compound & symmetry & case & method & remark & result & experimental value \\
\hline
rutile GeO2 & - & - & LDA+U & - & theoretical smallest direct gap 1.661 eV & band gap = 4.6 eV (rutile, single crystal, spectroscopic ellipsometry) \\
TiSnTe4 & P3m1 & - & LAK & doubtful: it includes the strain energy of another functional's geometry & formation energy -0.24 eV per atom & - \\
KGeAsCl2 & P-6m2 & at 1.5 GPa & PBE & - & density of states within about 0.2 eV of the Fermi level 1.132 states/eV per atom & - \\
Na4Mg2CS2 & P4/mmm & - & LDA & - & density of states within about 0.2 eV of the Fermi level 0.392 states/eV per atom & - \\